tetragonal AgBi4Ni in P4/mmm, No. 123 by r²SCAN -> mean atomic volume 26.7 A^3/atom
tetragonal In2TaTi3 in P4/mmm, No. 123, external pressure of 2.5 GPa by LAK -> mean atomic volume 19.0 A^3/atom
tetragonal AlAsNi5 in P4/mmm, No. 123 by LAK -> mean atomic volume 12.4 A^3/atom
LiZrRhSn in F-43m, -1.5% biaxial strain in the (001) plane by PBEsol -> mean atomic volume 16.1 A^3/atom
monoclinic In3S6Sc2Y in C2/m, No. 12 by SevenNet-0 (machine-learned potential) -> mean atomic volume 24.1 A^3/atom
Y3As2Bi in P-3m1, -0.8% biaxial strain in the (0001) plane by r2SCAN+D3(BJ)-ATM -> mean atomic volume 26.2 A^3/atom
Al4PAsSb2 in Pmm2 by SevenNet-l3i5 (machine-learned potential) -> mean atomic volume 26.0 A^3/atom
Ta4N3 in I4/mmm by r2SCAN+D3(BJ)-ATM+SOC -> mean atomic volume 11.7 A^3/atom
AlN in F-43m, -0.5% uniaxial strain along [111] by r²SCAN -> mean atomic volume 10.4 A^3/atom [measured: unstrained AlN (P63mc): volume = 10.43 Å³/atom (diffraction)]
hexagonal MoN3Ta2 in P-62c, No. 190 by LDA -> mean atomic volume 10.9 A^3/atom
hexagonal GaRuZr in P-62m, No. 189 by PBEsol -> mean atomic volume 16.1 A^3/atom
orthorhombic tridymite (O2Si) in C2221, No. 20, external pressure of 4.5 GPa by r2SCAN+D3(BJ) -> mean atomic volume 12.5 A^3/atom [measured: O2Si (C2221) at ambient pressure: volume = 15.08 Å³/atom (diffraction)]
hexagonal InSbSn in P63mc, No. 186, +1.2% [0001] uniaxial strain by r²SCAN -> mean atomic volume 30.1 A^3/atom
Heusler Co2GaMn in Fm-3m, No. 225, +1.5% [111] uniaxial strain by r²SCAN -> mean atomic volume 11.5 A^3/atom
NaLi5H4At2 in C222 by OFR2 -> mean atomic volume 15.3 A^3/atom
monoclinic Ba3Cl2IP3Sr3 in Cm, No. 8, (001)-plane biaxial strain: -2.4% by r²SCAN -> mean atomic volume 33.7 A^3/atom